Calculated properties

According to OFR2, ZrHfCS [P63mc] has an electronic density of states near the Fermi level (within about 0.2 eV) of 0.202 states/eV per atom. At the SevenNet-0+D3(BJ) (machine-learned potential) level, O1-NiO2 [P-3m1] shows a lowest ω_opt(Γ) (< 0 if imaginary) of 361.2 1/cm. At the GGA-PBEsol level, AgPt3Mo4 [Cmm2] shows a bulk modulus of 278 GPa. According to r²SCAN, NaGaIn2F6 [R-3m] has a ρ_calc of 4.898 g/cm^3, a mean NN distance of 2.157 Å, a cell parameter a of 5.933 Å, a c-axis length of 14.56 Å and an average first-shell bond length around the F site of 1.905 Å. At the DFT-LDA level, CsRbH4P2 [Pm] shows a volume per atom of 22 A^3/atom. At the r²SCAN level, CdBeSe2 [Pna21] shows a ρ_calc of 5.217 g/cm^3, a mean NN distance of 2.342 Å, a cell parameter a of 6.787 Å, a b lattice parameter of 8.033 Å, a c-axis length of 6.524 Å and an average bond length from Cd to its 4 closest atoms of 2.649 Å. According to r2SCAN-L, OsV2 [P-3m1] (in the Nb2Os lattice) has an electronic density of states near the Fermi level (within about 0.2 eV) of 0.725 states/eV per atom. At the HSE06+BSE level, NbAlO4 [F-43m] shows an exciton binding energy (lowest direct state) of 2.869 eV, an EX (lowest bright state) of 4.184 eV and a real part of the complex refractive index at 589 nm with excitonic effects of 1.614. At the GGA-PBEsol level, TiCo4Cu3 [I4/mmm] shows an enthalpy of formation of 0.0 eV per atom. According to rVV10, ScSb3Se4Te2 [Cm] (remark: doubtful) has a directional harmonic mean hole mass ⟨1/mh*⟩⁻¹ of 0.427 m₀. According to HSE, SnAlAg [F-43m] has a lowest ω_opt(Γ) (< 0 if imaginary) of 142.5 1/cm. At the GGA-PBEsol level, SnSrSe2 [Cm] shows a computed electronic band gap of 0.3 eV. At the r2SCAN+SOC level, NiPt2Mg [Cmmm] ([010], [100] shear strain component = +6.75%) shows an electronic density of states near the Fermi level (within about 0.2 eV) of 0.652 states/eV per atom, a largest local magnetic moment (spin contribution) of 0.821 μ_B and a largest orbital moment magnitude on any atom of 0.036 μ_B. At the SevenNet-l3i5 (machine-learned potential) level, RuWHf2 [P4/mmm] shows an enthalpy of formation of -0.4 eV per atom. At the rVV10 level, C6Br4O6Ru2 [C2/m] (at 2 GPa) shows a volume per atom of 18 A^3/atom. At the r²SCAN level, AgAl5 [Pmmm] shows an electronic density of states near the Fermi level (within about 0.2 eV) of 0.340 states/eV per atom. At the mBEEF level, GaCoLa2Sb [P4/mmm] (remark: doubtful: it includes the strain energy of another functional's geometry) shows an enthalpy of formation of -0.8 eV per atom. According to PET-MAD-S 1.6 (machine-learned potential), ordered Sn1.25Si0.75Pb [P3m1] has a lowest ω_opt(Γ) (< 0 if imaginary) of 17.45 1/cm. According to MGGAC, Al6HfY [P-6m2] has an electronic density of states near the Fermi level (within about 0.2 eV) of 0.255 states/eV per atom. According to SCAN+rVV10, CdGe2ZnO4 [Pm] has an enthalpy of formation of -1.3 eV per atom. According to LDA (VWN), CuV3Ta2 [R-3m] has an electronic density of states near the Fermi level (within about 0.2 eV) of 1.215 states/eV per atom. According to GGA-PBEsol, GeSe2 [Pbcn] has an enthalpy of formation of -0.1 eV per atom. Measurements on GeSe2 (P21/c) find a formation enthalpy of -102 kJ/mol, or -0.353 eV per atom (by combustion calorimetry in fluorine). At the PET-OMat-S (machine-learned potential) level, cubic Cu3N ((001) in-plane biaxial strain of +2.25%, no out-of-plane cell relaxation) (remark: without LO-TO splitting) shows a highest optical phonon frequency at Γ of 640 1/cm. In the lab, Cu3N (cubic anti-ReO3, Pm-3m) shows a highest zone-centre phonon of 629.1 cm⁻¹ (film, FTIR reflectivity and transmissivity). At the GGA-PBEsol level, Cs2MoCl4Br2 [I4/mmm] shows a lowest ω_opt(Γ) (< 0 if imaginary) of 39.75 1/cm.